Calculations on Sr7Cu44As23 [Fm-3m] with DFT-r2SCAN yield an average volume per atom of 15.6 Å³/atom. Experimentally, it has a volume of 15.87 Å³/atom (295 K, diffraction).

Calculations on orthorhombic lutetium tungstate with DFT-r2SCAN yield an average volume per atom of 20.2 Å³/atom.

Calculations on BaCdBi2 [I4/mmm] with r2SCAN+rVV10 yield an average volume per atom of 33.5 Å³/atom.

Calculations on SrAs<sub>2</sub>O<sub>6</sub> [P-31m] with DFT-r2SCAN yield an average volume per atom of 12.5 Å³/atom.

With DFT-r2SCAN, we obtain for Nb<sub>3</sub>GaC<sub>2</sub> [P6<sub>3</sub>/mmc] an average volume per atom of 13.3 Å³/atom.

With DFT-r2SCAN, we obtain for Ca<sub>3</sub>Pd<sub>2</sub> [R-3] an average volume per atom of 25.9 Å³/atom.

Calculations on GeAs [C2/m] with DFT-r2SCAN yield an average volume per atom of 25.8 Å³/atom.

Calculations on FeB-type LaCu with r2SCAN+rVV10 yield an average volume per atom of 24.1 Å³/atom.

With HSE06+D3, we obtain for RbTaB<sub>2</sub>O<sub>6</sub> [Pmn2<sub>1</sub>] an average volume per atom of 13.7 Å³/atom.

Calculations on Bi3Te2Se2 [C2/m] with r2SCAN+rVV10 yield an average volume per atom of 32.8 Å³/atom.

Calculations on LuTa<sub>3</sub>O<sub>9</sub> [P2<sub>1</sub>/m] with r2SCAN+rVV10 yield an average volume per atom of 12.1 Å³/atom.

Calculations on MoAl<sub>6</sub> [Cmcm] with DFT-r2SCAN yield an average volume per atom of 16.6 Å³/atom.